## In₂GaPAs₂ (Cm)
PBE0@PBE results
calculated E_gap: 1.58 eV

## MgZnAl₄S₈ (F4̄3m)
TPSS results
calculated E_gap: 2.80 eV

## GaAl₂N₃ (Cm)
LDA results
calculated E_gap: 3.21 eV
experimental value: GaAl2N3 (alloy, P63mc): band gap = 4.87 eV (film, optical transmittance and reflectance)

## lanthanum orthoantimonate (LaSbO₄) (Pbcn), (010) surface, 6.5 Å film
HSE06@PBE results
calculated E_gap: 4.39 eV